Formula, Symmetry, Case, expt., Functional, Remark, Result
W2MoTa3B6, "C2, #5", -, -, PBEsol, -, formation enthalpy -0.68 eV per atom
MnCo2Sn3, Cmmm, +1% biaxial strain in the (100) plane, -, PBEsol, -, total magnetic moment per atom 0.52 Bohr magnetons per atom
Ba2Lu2O5, P4/mmm, -, -, MACE-MPA-0 (machine-learned potential), -, cell volume per atom 17.6 Å³/atom
ordered ZrZnAgIn0.5Al0.5, "P-4m2, #115", -, -, LDA, -, electronic density of states near the Fermi level (within about 0.2 eV) 0.375 states/eV per atom
ordered LuP0.75Sb0.25, "Cmmm, #65", -, -, HSE06, -, cell volume per atom 22.9 Å³/atom
CrRbSe2, "R3m, #160", -, -, r2SCAN, -, total magnetic moment per atom 0.75 Bohr magnetons per atom
RuLu2LiO6, "P2_1/c, #14", -2.4% uniaxial strain along [010], -, HSE06, -, maximum spin magnetic moment on a single atom 1.841 μB; strain energy per atom 3.466 meV atom⁻¹; uniaxial stress σ (positive in tension) -4.238 GPa
CuCaPN, "P4/nmm, #129", -, -, PBEsol, -, bulk resistivity at room temperature 13.2 μΩ-cm
CaBi2O6, P-31m, -, -, mBJ, -, hole effective mass (harmonic mean over directions) 4.956 m_e
MoHfTiC3, "Imm2, #44", -, -, AM05, -, electronic density of states near the Fermi level (within about 0.2 eV) 0.323 states/eV per atom
ordered Ac2Se0.5S1.5Te, "Cm, #8", -, -, HSE06, -, Ac2S2Te–Ac2Se2Te mixing energy (P-3m1 endmembers as reference) 6.182 meV atom⁻¹; hole effective mass (harmonic mean over directions) 0.495 m_e
InGa2P3, I-4m2, at 4 GPa, -, HSE06, -, cell volume per atom 21.0 Å³/atom
Ge4C, "R3m, #160", -, -, HSE06, -, theoretical energy gap 0.00 eV
W2TaB6, "R-3m, #166", -, -, PET-OMAD-S (machine-learned potential), -, bulk elastic modulus 290 GPa
ordered Si0.5Ge0.5O2, "P1, #1", at 6 GPa, -, MACE-MPA-0 (machine-learned potential), -, wavenumber of the lowest-lying optical phonon at the Brillouin zone centre (negative if imaginary) 74.19 cm^-1
CuNiZrSi2, "I-4m2, #119", +1.2% uniaxial strain along [100], -, HISS, -, electronic density of states near the Fermi level (within about 0.2 eV) 0.183 states/eV per atom; strain energy per atom 1.267 meV atom⁻¹; uniaxial stress σ (positive in tension) 2.588 GPa
3R-niobium(IV) selenide, -, -, volume 21.62 Å³/atom (diffraction), HSE06+D3(BJ), -, cell volume per atom 20.2 Å³/atom
TeSeO6, "R-3, #148", +2.4% uniaxial strain along [0001], -, PBEsol, doubtful, ε_∞ (isotropic average) 6.604; n_∞ (orientational average) 2.570
boron trisulfide, "Cmc2_1, #36", -0.5% uniaxial strain along [100], -, PBEsol, -, strain energy per atom 0.187 meV atom⁻¹; uniaxial stress σ (positive in tension) -0.864 GPa
Na4HgSb2, R-3m, -, -, HSE06, -, theoretical energy gap 1.23 eV
BaLi4Sb2, "R-3m, #166", -, -, PET-OMAD-S (machine-learned potential), -, wavenumber of the lowest-lying optical phonon at the Brillouin zone centre (negative if imaginary) 61.03 cm^-1
SnTiTe4, "P3m1, #156", -, -, rVV10, -, formation enthalpy -0.32 eV per atom
CuMn3Ni4, "Fmm2, #42", -, -, LDA, doubtful: it includes the strain energy of another functional's geometry, NiCu–NiMn mixing energy (Pmmn endmembers as reference) 264.5 meV atom⁻¹
Co2RuFeZr2Sc2, "I4mm, #107", +1.2% biaxial strain in the (001) plane, -, PBEsol, without LO-TO splitting, highest-frequency Γ mode without LO–TO splitting 308 cm^-1
SnAu2Ti, "P4/mmm, #123", -, -, r2SCAN-L, -, cell volume per atom 18.6 Å³/atom
WVTi, "P3m1, #156", -, -, MACE-MPA-0 (machine-learned potential), -, cell volume per atom 15.2 Å³/atom
Nb4B2SnTe, "P-6m2, #187", -1.2% uniaxial strain along [11-20], -, r2SCAN, -, wavenumber of the lowest-lying optical phonon at the Brillouin zone centre (negative if imaginary) 87.55 cm^-1
In3AlAs2P2, Cmm2, -, -, HISS+SOC, -, theoretical energy gap 1.83 eV
BiSrSe3, "C2/m, #12", -, -, HSE06, -, "crystal density 5.258 g cm⁻³; mean nearest-neighbour (NN) spacing 2.746 Å; a 15.85 Å; b-axis length 5.617 Å; length of lattice vector c 8.107 Å; ∠(a, c) of the conventional cell 110.9 deg"
Y2C3N6, "C2/m, #12", "-4.5% biaxial strain in the (001) plane, other dimensions held", -, HSE06, -, theoretical minimum direct band gap 3.676 eV; strain energy per atom 35.71 meV atom⁻¹; average in-plane stress (σ_xx + σ_yy)/2 (tensile > 0) -11.00 GPa
Al2SbBi, "I-42d, #122", on the lattice of Ga2SbBi, -, PBEsol, -, theoretical minimum direct band gap 0.664 eV
ordered In0.6Ga0.4P0.8Sb0.2, "Cm, #8", -, -, PBEsol, -, m_e* 0.05 m_e